## thortveitite (Sc2Si2O7), biaxially strained by -3% in the (100) plane
r²SCAN results
lattice constant a: 6.638 Å
lattice constant b: 8.244 Å
lattice constant c: 4.548 Å
density: 3.512 g/cm³
mean distance to the nearest neighbour: 1.699 Å
shortest distance from O to its first shell of neighbours: 1.613 Å
observed: Sc2Si2O7 (C2/m): a = 6.505, b = 8.501, c = 4.68 Å (295 K, powder X-ray diffraction, on the paper's own axes); unstrained Sc2Si2O7 (C2/m): density 3.39 g/cm³